{"formula": "ordered Ga0.6Al0.4As", "sg": "I-4m2", "case": "-1% biaxial strain parallel to (001)", "xc": "HSE06", "remark": "doubtful: the k-mesh, or the interpolation on it, may be too coarse", "computed band gap [eV]": 1.96, "observed": "Ga0.6Al0.4As (alloy, F-43m): band gap = 1.92 eV (film, 296 K, band-edge photoluminescence peak energy, composition by AES)"}
{"formula": "Lu6As2Sb3Bi", "sg": "C2/m", "case": "at the lattice parameters of Y6As2Sb3Bi", "xc": "r²SCAN", "density of states within about 0.4 eV of the Fermi level [states/eV per atom]": 0.108}
{"formula": "VPd6In", "sg": "P4/mmm", "xc": "HSE06", "remark": "doubtful", "bulk modulus [GPa]": 156}
{"formula": "HfWV2C4", "sg": "C2/m", "xc": "BEEF-vdW", "density of states within about 0.2 eV of the Fermi level [states/eV per atom]": 0.449}
{"formula": "AuAgC4P4", "sg": "P2/c", "xc": "PBEsol", "remark": "doubtful", "hole mass (harmonic mean over directions) [m_e]": 1.147}
{"formula": "Mn4C3O", "sg": "R-3m", "xc": "PBEsol", "net moment [μB per atom]": 1.00}
{"formula": "RbMgAgTe2", "sg": "I-4m2", "xc": "AM05", "shear modulus (Hill average) [GPa]": 9.55, "Young's modulus (Hill average) [GPa]": 24.77, "elastic constant C11 [GPa]": 50.27, "elastic constant C12 [GPa]": 6.34, "elastic constant C13 [GPa]": 10.28}
{"formula": "calcium astatide", "sg": "P-3m1", "case": "+2% biaxial strain parallel to (0001)", "xc": "HSE06+D3", "lattice constant a [Å]": 4.681, "lattice constant c [Å]": 7.247, "density [g/cm³]": 5.555, "mean distance to the nearest neighbour [Å]": 3.253, "shortest distance from At to its first shell of neighbours [Å]": 3.253, "longest distance from At to its first shell of neighbours [Å]": 3.253}
{"formula": "Ti2PBi", "sg": "P63/mmc", "xc": "PET-MAD-S 1.6 (machine-learned potential)", "shear modulus (Hill average) [GPa]": 69.92, "Young's modulus (Hill average) [GPa]": 172.5, "elastic constant C11 [GPa]": 183.2, "elastic constant C12 [GPa]": 63.94, "elastic constant C13 [GPa]": 73.10, "elastic constant C33 [GPa]": 184.7}
{"formula": "RbTlCu4Cl4I2", "sg": "Pm", "xc": "PBEsol", "mean electron mass [electron masses]": 0.61}
{"formula": "IrCo4Ni2", "sg": "R3m", "xc": "r²SCAN", "net moment [μB per atom]": 1.34}
{"formula": "Nb2AlSn3", "sg": "Fdd2", "xc": "PBEsol", "density of states within about 0.4 eV of the Fermi level [states/eV per atom]": 0.541}
{"formula": "Ni4IrCu2", "sg": "C2/m", "xc": "r²SCAN", "density [g/cm³]": 11.61, "mean distance to the nearest neighbour [Å]": 2.482, "lattice constant a [Å]": 10.81, "lattice constant b [Å]": 2.559, "lattice constant c [Å]": 6.158, "β of the conventional cell [°]": 111.6}
{"formula": "tin ditelluride", "sg": "I4/mcm", "case": "at the lattice parameters of PbTe2", "xc": "HSE06", "density of states within about 0.2 eV of the Fermi level [states/eV per atom]": 0.043}
{"formula": "SrGd2NiO5", "sg": "Immm", "xc": "PBEsol", "density [g/cm³]": 7.557, "mean distance to the nearest neighbour [Å]": 2.182, "lattice constant a [Å]": 3.702, "lattice constant b [Å]": 5.681, "lattice constant c [Å]": 11.30, "mean distance from the Sr site to its 10 nearest neighbours [Å]": 2.846}
{"formula": "r-boron nitride", "sg": "R3m", "case": "+1.5% [1-100]/[11-20] shear strain", "xc": "AK13", "mean electron mass [electron masses]": 0.64}
{"formula": "BaAuSn", "sg": "Pnma", "xc": "PBEsol", "transverse speed of sound in a polycrystal [km/s]": 1.561, "elastic Debye temperature [K]": 172.1}
{"formula": "Ni2GeS4", "sg": "Fd-3m", "xc": "WC", "computed band gap [eV]": 0.00}
{"formula": "PbCdSn2Se4", "sg": "P-1", "xc": "r²SCAN", "computed band gap [eV]": 0.00}
{"formula": "In3Al2As2Sb3", "sg": "Cm", "case": "-1% biaxial strain parallel to (001)", "xc": "r²SCAN", "volume [Å³ per atom]": 29.6}
{"formula": "GeSbTe3", "sg": "R3m", "case": "biaxially strained by +4.5% in the (0001) plane, cell otherwise fixed", "xc": "r2SCAN+rVV10", "mean distance to the nearest neighbour [Å]": 2.979, "shortest distance from Ge to its first shell of neighbours [Å]": 2.858, "longest distance from Ge to its first shell of neighbours [Å]": 3.206}
{"formula": "Ru7Rh2Ni", "sg": "P3m1", "case": "-4.5% biaxial strain in the (0001) plane", "xc": "HSE06", "computed band gap [eV]": 0.00}
{"formula": "beta-indium(II) selenide", "sg": "P63/mmc", "case": "+1.2% [1-100]/[11-20] shear strain", "xc": "PBEsol+D3(BJ)", "computed smallest direct gap [eV]": 0.390, "observed": "InSe (P63/mmc): band gap = 1.34 eV (as the energy of the lowest free exciton, at 17 K, by optical absorption, on a single crystal)"}
{"formula": "YSc2Ge4", "sg": "Immm", "xc": "PBEsol", "density of states within about 0.2 eV of the Fermi level [states/eV per atom]": 0.370}
{"formula": "SrRh2Si2", "sg": "I4/mmm", "xc": "HSE06", "energy of formation [eV per atom]": -1.07}
{"formula": "Sc2PdSi2", "sg": "C2/m", "case": "uniaxial strain ε = -1.2% along [001]", "xc": "PBEsol", "volume [Å³ per atom]": 16.8}
{"formula": "SnGe5Se5Te", "sg": "P2/m", "case": "external pressure of 3 GPa", "xc": "r²SCAN", "volume [Å³ per atom]": 22.7}
{"formula": "CsPrS2", "sg": "R-3m", "case": "external pressure of 1 GPa", "xc": "BEEF-vdW", "spin polarisation near the Fermi level [%]": 100}
{"formula": "Mg2CdZnO4", "sg": "P3m1", "case": "-1.2% biaxial strain parallel to (0001)", "xc": "PBEsol+D4", "computed band gap [eV]": 0.77}
{"formula": "powellite (calcium molybdenum oxide)", "case": "+1.6% biaxial strain parallel to (100)", "xc": "r²SCAN", "computed band gap [eV]": 3.75, "observed": "unstrained CaMoO4 (I41/a): band gap = 3.87 eV (powder, optical band gap)"}
{"formula": "C18H18Cl2N2O2", "sg": "P-1", "case": "biaxially strained by -3% in the (010) plane, cell otherwise fixed", "xc": "r2SCAN+D3(BJ)", "mean electron mass [electron masses]": 2.69}
{"formula": "Cu2ZnZrS4", "sg": "Pmn21", "xc": "r²SCAN", "remark": "doubtful", "mean electron mass [electron masses]": 1.26}